Calculated properties

1. MnSb4Se7 (C2/m, no. 12), spins up-up-down: HSE06 hybrid DFT maximum site-projected spin moment 4.484 μ_B
2. Zn2Si2P3Sb (C2, no. 5): PET-OMat-S (machine-learned potential) formation enthalpy -0.19 eV per atom
3. LaMnSi2 (lanthanum manganese silicide) (Cmcm, no. 63): DFT (PBEsol) magnetic moment per atom 0.46 μB/atom; vs experimental value: saturation moment per atom 0.45 μB (powder, 4.2 K, magnetisation extrapolated to infinite field)
4. Ta3W2Ru (Cmmm): optB88-vdW (remark: doubtful: it includes the strain energy of another functional's geometry) formation enthalpy -0.23 eV per atom